formula, space group, method, highest spin moment in any atom-centred sphere [Bohr magnetons], measured
alpha-MnMoO4-type CrVO4, "C2/m, monoclinic", r2SCAN+U, 2.34, "CrVO4 (Cmcm): ordered moment = 2.1 μB (powder, for Cr, 4.2 K, low-resolution neutron diffraction)"
tetragonal CrPt2Cu, "I4/mmm, tetragonal", DFT-r2SCAN, 2.97, -